Calculated properties

According to r²SCAN, hexagonal SrMg30B42 (P-62m) has a volume of 12.0 Å³/atom.
At the r²SCAN level, cubic PbTh3O8 (I-43m) shows a volume of 14.4 Å³/atom.
According to HSE, löllingite-type RuAs2 has a volume of 16.5 Å³/atom. Experimentally, RuAs2 (Pnnm) has a volume of 16.61 Å³/atom (diffraction).
According to r2SCAN+rVV10, Li4AgI5 (Pna21) has a volume of 32.5 Å³/atom.
According to r²SCAN, Cu2Pa4O11 (C2/c) has a volume of 15.9 Å³/atom.
According to r²SCAN, monoclinic Si3O6S (P21) has a volume of 15.4 Å³/atom.
At the r²SCAN level, rhombohedral Sr3YScO6 (R-3c) shows a volume of 14.9 Å³/atom.
At the r²SCAN level, hexagonal Pb2Sc14N10S3 (P-6m2) shows a volume of 14.1 Å³/atom.